Task: estimate the PBEsol result for Cd2TeS (space group P-4m2).
Answer: average volume per atom 29 Å³ per atom

Q: What does r2SCAN give for KLaZrTiO6 (space group I-4)?
A: The average volume per atom is 13 Å³ per atom.

Q: What does EAM (force field) give for Co2Cu2Al (space group I4/mmm)?
A: The average volume per atom is 12 Å³ per atom.

Q: What does PET-OMAD-S (machine-learned potential) give for LaAu3SiAl (space group P2/m)?
A: The average volume per atom is 19 Å³ per atom.

Task: estimate the PBE result for SrAgAu4 (space group Cmmm).
Answer: average volume per atom 22 Å³ per atom

Task: estimate the MACE-MPA-0 (machine-learned potential) result for Ca6SnGeO2 (space group Fm-3m).
Answer: average volume per atom 23 Å³ per atom

Q: What does r2SCAN give for ordered Ba0.5Sr0.5Cd2P2 (space group C2/m)?
A: The average volume per atom is 25 Å³ per atom.

Task: estimate the PBE result for LiBGeO4 (space group I-4).
Answer: average volume per atom 10 Å³ per atom
Measurements on it find a volume of 9.99 Å³/atom (diffraction).

Task: estimate the PET-OMat-S (machine-learned potential) result for beta-Mn2V2O7.
Answer: average volume per atom 13 Å³ per atom
Measurements on it find a volume of 12.85 Å³/atom (diffraction).

Q: What does EAM (force field) give for MoFe3 (space group P63/mmc)?
A: The average volume per atom is 13 Å³ per atom.

Task: estimate the PBE+D3(BJ) result for YTaBr3Cl5 (space group P1).
Answer: average volume per atom 30 Å³ per atom

Task: estimate the SevenNet-l3i5 (machine-learned potential) result for zinc-blende Si0.5Ge0.5.
Answer: average volume per atom 22 Å³ per atom

Task: estimate the r2SCAN result for Ba2ZrSnO6 (space group P4/mmm).
Answer: average volume per atom 14 Å³ per atom

Task: estimate the PBEsol result for GaAl2PAs2 (space group P3m1).
Answer: average volume per atom 22 Å³ per atom

Task: estimate the PET-OMAD-S (machine-learned potential) result for Hg2PbSn (space group Cmmm) (remark: doubtful: it relaxed to a cell whose proportions differ from the given one's by over 8%).
Answer: average volume per atom 26 Å³ per atom

Task: estimate the PET-OMAD-S (machine-learned potential) result for ε-Cu3Sn (space group Pmmn).
Answer: average volume per atom 14 Å³ per atom
In the lab, Cu3Sn (Pmmn) shows a volume of 14.05 Å³/atom (diffraction).

Task: estimate the PET-OMat-S (machine-learned potential) result for TiNb2Al8 (space group C2/m).
Answer: average volume per atom 16 Å³ per atom

Q: What does PBE give for Ga3As2P (space group I-4m2)?
A: The average volume per atom is 23 Å³ per atom.

Q: What does PET-OMAD-S (machine-learned potential) give for ordered Ga0.25Al0.75N (space group Cm)?
A: The average volume per atom is 11 Å³ per atom.

Task: estimate the PBEsol result for ordered Ga0.5In0.5P (space group Pm).
Answer: average volume per atom 23 Å³ per atom

Q: What does r2SCAN give for SnC2Si2 (space group Cm)?
A: The average volume per atom is 14 Å³ per atom.

Task: estimate the PBEsol result for HgAlInSe4 (space group C2).
Answer: average volume per atom 27 Å³ per atom

Q: What does PBEsol give for bcc Ra?
A: The average volume per atom is 65 Å³ per atom.
In experiments on Ra (Im-3m), the volume is 68.22 Å³/atom (diffraction).

Q: What does MACE-MPA-0+D3(BJ) (machine-learned potential) give for ordered Mg0.375Cd0.125Zn0.5O (space group P3m1)?
A: The average volume per atom is 12 Å³ per atom.